PNO [P32] by r2SCAN+D3(BJ) -> mean electronic relative permittivity 3.268, long-wavelength refractive index (mean over directions) 1.808, birefringence (extraordinary less ordinary index) 0.030
TiGeO4 [I-4m2] by r²SCAN -> lowest optical phonon at the zone centre (negative if imaginary) 195.3 cm⁻¹, mean electronic relative permittivity 4.857, long-wavelength refractive index (mean over directions) 2.204, birefringence (extraordinary less ordinary index) 0.024
Nb2WTiC4 [P3m1] by PET-OMat-S (machine-learned potential) -> volume 11.2 Å³/atom
YAlP2 [P3m1] by rSCAN -> calculated smallest direct gap 1.934 eV
TaPt2 [Cmcm], +4.5% shear deformation between [001] and [100] by SG4 -> calculated band gap 0.00 eV
MgMoIr2 [P4/mmm] by GGA-PBEsol -> density of states within about 0.2 eV of the Fermi level 0.591 states/eV per atom, mean Fermi velocity 5.716 10⁵ m/s, shear modulus (Hill average) 121.8 GPa, Young's modulus (Hill average) 306.2 GPa, elastic constant C11 435.4 GPa, elastic constant C12 84.80 GPa
Ba6SnPb2Ge3 [C2] by PET-OMat-S (machine-learned potential) -> transverse speed of sound in a polycrystal 1.596 km/s, elastic Debye temperature 156.8 K
TiAuZn2 [P4/mmm] by r²SCAN -> density of states within about 0.2 eV of the Fermi level 0.875 states/eV per atom, mean Fermi velocity 3.847 10⁵ m/s, Drude plasma energy (mean over directions) 5.390 eV, Drude plasma energy (in the basal plane) 5.954 eV, Drude plasma energy (along c) 4.032 eV, resistivity times mean free path, ρλ (mean over directions) 8.202 10⁻¹⁶ Ω m²
MoC [P21/m] by r2SCAN-L -> volume 11.3 Å³/atom
Ba2LiAgP2 [C2/m] by AM05 -> hole mass (harmonic mean over directions) 0.228 m_e
K2AlO2F [P-3m1] by LDA -> mean electron mass 0.44 m_e
Hf3ZrC2N2 [P4/mmm] by r2SCAN+SOC -> volume 12.1 Å³/atom
ZnAl3 [I4/mmm] by SevenNet-0 (machine-learned potential) -> lowest optical phonon at the zone centre (negative if imaginary) 96.37 cm⁻¹
YNbO4 [P2/c], under an applied pressure of 7.5 GPa by rev-vdW-DF2 -> calculated smallest direct gap 3.653 eV; vs expt.: YNbO4 (C2/c) at ambient pressure: band gap 4.1 eV (powder, absorption edge and luminescence excitation)
RbLiSe [P4/nmm], keeping the KLiSe lattice by rSCAN -> calculated band gap 3.28 eV
KHg2InSe4 [I222], +1.5% shear deformation between [100] and [010] by r²SCAN -> calculated band gap 1.68 eV
BiRhI6 [C2] by r2SCAN+D3(BJ) (remark: without LO-TO splitting) -> top optical phonon 199 cm-1
Cu2Au2SnPbO4 [C2] by HISS+SOC -> mean electron mass 0.40 m_e
MgCa2F6 [P-31m] by r²SCAN -> hole mass (harmonic mean over directions) 2.209 m_e
Ti3MnFe2 [P4/mmm] by r²SCAN (remark: without LO-TO splitting) -> top optical phonon 372 cm-1
HfZr2SiC4 [P3m1] by GGA-PBEsol -> lowest optical phonon at the zone centre (negative if imaginary) 45.04 cm⁻¹, mean lattice thermal conductivity at 300 K 28.30 W/(m K), lattice thermal conductivity across the c axis at 300 K 37.47 W/(m K), mean lattice thermal conductivity at 300 K with a single isotope of each element 30.24 W/(m K)
ZnCd3SSe2Te [Cm], +3% uniaxial strain along [010], other dimensions held by r²SCAN -> energy relative to the unstrained cell 5.945 meV/atom, uniaxial stress, positive in tension 2.237 GPa
BeCd2Te3 [P3m1] by HSE -> calculated band gap 1.90 eV
BaPtAl3 [I4mm] by WC -> density of states within about 0.2 eV of the Fermi level 0.538 states/eV per atom